DFT results

1. Li3AuI4 in I4/mmm: PET-MAD-S 1.6 (machine-learned potential) elastic stiffness c44 9.99 GPa, Poisson's ratio from the Hill-averaged bulk and shear moduli 0.298, longitudinal acoustic velocity (polycrystalline average) 2.782 km s⁻¹, transverse sound velocity v_t of the polycrystalline aggregate 1.493 km s⁻¹, Debye temperature derived from elastic moduli 164.5 K
2. YPtBi (yttrium platinum bismuth) in P42/mmc: SevenNet-0 (machine-learned potential) elastic stiffness c44 17.76 GPa, Poisson's ratio from the Hill-averaged bulk and shear moduli 0.393, longitudinal acoustic velocity (polycrystalline average) 3.406 km s⁻¹, transverse sound velocity v_t of the polycrystalline aggregate 1.432 km s⁻¹, Debye temperature derived from elastic moduli 162.4 K [experiment: YPtBi (F-43m): Debye temperature = 222 K (single crystal, calorimetric, relaxation calorimetry)]
3. Pt (platinum): optB88-vdW elastic stiffness c44 67.11 GPa [experiment: C44 = 76.5 GPa (fcc)]
4. CdZnTe2 in I-42d: Stillinger-Weber (force field) elastic stiffness c44 25.06 GPa, Poisson's ratio from the Hill-averaged bulk and shear moduli 0.314, longitudinal acoustic velocity (polycrystalline average) 3.598 km s⁻¹, transverse sound velocity v_t of the polycrystalline aggregate 1.874 km s⁻¹, Debye temperature derived from elastic moduli 198.6 K
5. Cu2GaAlO4 in P-3m1: SevenNet-l3i5 (machine-learned potential) elastic stiffness c44 32.47 GPa, Poisson's ratio from the Hill-averaged bulk and shear moduli 0.327, longitudinal acoustic velocity (polycrystalline average) 6.707 km s⁻¹, transverse sound velocity v_t of the polycrystalline aggregate 3.399 km s⁻¹, Debye temperature derived from elastic moduli 513.6 K
6. CsKMnF4 in I4mm: CHGNet 0.3.0+D3(BJ) (machine-learned potential) elastic stiffness c44 7.77 GPa, Poisson's ratio from the Hill-averaged bulk and shear moduli 0.334, longitudinal acoustic velocity (polycrystalline average) 3.796 km s⁻¹, transverse sound velocity v_t of the polycrystalline aggregate 1.894 km s⁻¹, Debye temperature derived from elastic moduli 239.4 K
7. Bi2ScFeO6 in R3: PET-OMat-S (machine-learned potential) elastic stiffness c44 44.44 GPa, Poisson's ratio from the Hill-averaged bulk and shear moduli 0.298, longitudinal acoustic velocity (polycrystalline average) 4.702 km s⁻¹, transverse sound velocity v_t of the polycrystalline aggregate 2.522 km s⁻¹, Debye temperature derived from elastic moduli 352.4 K
8. MgHg4S5 in I-4m2, on the lattice of CdHg4S5: GGA-PBEsol elastic stiffness c44 25.37 GPa, Poisson's ratio from the Hill-averaged bulk and shear moduli 0.359, longitudinal acoustic velocity (polycrystalline average) 3.439 km s⁻¹, transverse sound velocity v_t of the polycrystalline aggregate 1.611 km s⁻¹, Debye temperature derived from elastic moduli 184.1 K
9. PbSiC2 in I-42d: PET-MAD-S 1.6 (machine-learned potential) elastic stiffness c44 142.0 GPa, Poisson's ratio from the Hill-averaged bulk and shear moduli 0.232, longitudinal acoustic velocity (polycrystalline average) 6.133 km s⁻¹, transverse sound velocity v_t of the polycrystalline aggregate 3.625 km s⁻¹, Debye temperature derived from elastic moduli 497.5 K
10. ScTi6Nb in P-6m2: MACE-MPA-0 (machine-learned potential) elastic stiffness c44 31.47 GPa
11. Fe5Co3Pt2 in R-3m: EAM (force field) elastic stiffness c44 65.77 GPa
12. ZrN (zirconium(III) nitride) in Fm-3m, on the lattice of TiN: r²SCAN elastic stiffness c44 131.0 GPa, Poisson's ratio from the Hill-averaged bulk and shear moduli 0.327, longitudinal acoustic velocity (polycrystalline average) 10.38 km s⁻¹, transverse sound velocity v_t of the polycrystalline aggregate 5.269 km s⁻¹, Debye temperature derived from elastic moduli 829.4 K [experiment: unstrained ZrN (B1, Fm-3m): Debye temperature = 515 K (calorimetric, computed per mole of metal atoms only, low-temperature specific heat)]
13. In4AlSb5 in R3m: MACE-MPA-0 (machine-learned potential) elastic stiffness c44 15.25 GPa
14. CdSiN2 in P3m1: GGA-PBEsol (remark: doubtful) elastic stiffness c44 49.85 GPa, Poisson's ratio from the Hill-averaged bulk and shear moduli 0.312, longitudinal acoustic velocity (polycrystalline average) 6.421 km s⁻¹, transverse sound velocity v_t of the polycrystalline aggregate 3.353 km s⁻¹, Debye temperature derived from elastic moduli 486.8 K
15. RuCuAl4 in P4/mmm: MACE-MPA-0 (machine-learned potential) elastic stiffness c44 53.58 GPa, Poisson's ratio from the Hill-averaged bulk and shear moduli 0.270, longitudinal acoustic velocity (polycrystalline average) 6.688 km s⁻¹, transverse sound velocity v_t of the polycrystalline aggregate 3.755 km s⁻¹, Debye temperature derived from elastic moduli 487.7 K
16. CdZn3O4 in P-4m2: PET-OMat-S (machine-learned potential) elastic stiffness c44 46.63 GPa